Sb2SeTe2 in R3m, #160, Sn_Sb center (next to 3 Se and 3 Te), 1 in 14
functional: DFT (LDA)
computed largest E_g near the Fermi energy: 0.372 eV
computed energy of the lowest unoccupied state relative to the highest occupied state: 0.000 eV
measured: undoped Sb2SeTe2 (alloy, R-3m): band gap = 0.38 eV (4.2 K, infrared transmission)

GeSe2 in I-42d, Cl substituting for Se, 1 in 16
functional: hybrid DFT (HSE06)
computed largest E_g near the Fermi energy: 1.192 eV
computed energy of the lowest unoccupied state relative to the highest occupied state: 0.682 eV
total magnetic moment per cell: 1 Bohr magnetons
largest local magnetic moment (spin contribution): 0.130 Bohr magnetons
measured: undoped GeSe2 (amorphous): optical gap = 2.2 eV (optical absorption)

Sr5CdO6 in Pmmm, #47, Pb_Sr center (site 3 of 3), 1 in 10
functional: DFT (PBEsol)
computed largest E_g near the Fermi energy: 1.573 eV
computed energy of the lowest unoccupied state relative to the highest occupied state: 1.573 eV

SiO2 in P1, neutral O vacancy (site 7 of 8), 24-atom cell
functional: HSE06@PBE
computed largest E_g near the Fermi energy: 6.404 eV
computed energy of the lowest unoccupied state relative to the highest occupied state: 6.404 eV
measured: undoped SiO2 (phase not stated): band gap = 9.0 eV (indirect)